Formula, Space group, Case, expt., Functional, Remark, Result
GeMgO3 ilmenite, -, -, "bulk modulus 187 GPa (ilmenite, cubic-anvil XRD)", r2SCAN+rVV10, -, K0 192 GPa
O4SiZr, Ima2, at 3 GPa, -, DFT (PBEsol), -, electron effective mass m* 1.17 m₀
millerite (NiS), R3m, +2% biaxial strain in the (0001) plane, unstrained NiS (R3m): volume 14.02 Å³/atom (diffraction), DFT (PBEsol), -, mean atomic volume 13.5 Å³/atom
L12 NiPt3, -, -, -, DFT (PBEsol), not the ground state, DOS near EF (about ±0.2 eV) 1.678 states/eV per atom; spin polarization near EF -41.61 %; maximum spin magnetic moment on a single atom 0.657 μ_B
Pb3Se6Sn2Zn, P4mm, -, -, PET-MAD-S 1.6 (machine-learned potential), without LO-TO splitting, maximum zone-center phonon frequency (no LO-TO splitting) 208 cm-1
AlAsInP, R3m, -, -, PET-OMat-S (machine-learned potential), -, mean atomic volume 24.9 Å³/atom
C2SiZr, P63mc, -3% biaxial strain in the (10-10) plane, -, LAK, "doubtful: the k-points may have missed a band edge, or a crossing of bands", harmonic average of the effective mass of holes over crystal directions 0.434 m₀
Ag2LiSn, Fm-3m, on the lattice of LiPd2Sn, -, DFT (PBEsol), -, calculated bandgap 0.00 eV
S2Se2SnTi, P3m1, -0.5% biaxial strain in the (0001) plane, -, B3LYP, "doubtful: the step to a band edge, which was taken from another method's bands, may not hold here", calculated smallest valence-to-conduction band gap at the same k-point 1.393 eV
BaO6PbTi2, Amm2, -1.5% biaxial strain in the (001) plane, -, DFT (PBE), doubtful, harmonic average of the effective mass of holes over crystal directions 1.440 m₀
Ba2ZrNbO6, P4/mmm, -, -, DFT-LDA, -, DOS near EF (about ±0.2 eV) 0.226 states/eV per atom
Li3PS4, I-42m, -0.75% biaxial strain in the (110) plane, -, DFT (PBE), doubtful, harmonic average of the effective mass of holes over crystal directions 1.415 m₀